Computed values

Crystal	Symmetry	System	experiment	Method	Result
magnesium cobaltite (MgCo2O4)	Fd-3m	-	-	r2SCAN	average volume per atom 9 Å³ per atom
CHf2S MAX phase	P63/mmc	(0001) slab, another cut	-	r2SCAN	surface formation energy 2.2 J/m²
Si: silicon with 1 B added and 4 Si removed, in charge state −2, structure 2e0083	-	-	-	r2SCAN	energy relative to the initial configuration -1.84 eV
lutetium oxysulfide (Lu2O2S)	P-3m1	-	band gap 4.48 eV (powder, diffuse reflectance)	G0W0 from r2SCAN	minimum direct gap from r²SCAN-based G₀W₀ 4.78 eV; smallest vertical gap minus band gap by single-shot GW on r2SCAN orbitals 0.04 eV
LiLuS2	R-3m	-	-	HSE06	calculated smallest direct band-gap energy E_g,dir 4.26 eV
Nb-doped WS2 (10^20.65 cm⁻³) grown at 1100 °C with an anion share of 0.7	-	-	-	HSE06 defect energies in mass action	decimal logarithm of the hole number density per cubic centimetre 20.65; dopant supersaturation 0.0396 eV
rutile lead dioxide	-	-	-	r2SCAN	magnetization M 0.0 μB per atom
CsRu2Sb2	I4/mmm	-	-	r2SCAN+rVV10	calculated band gap 0.0 eV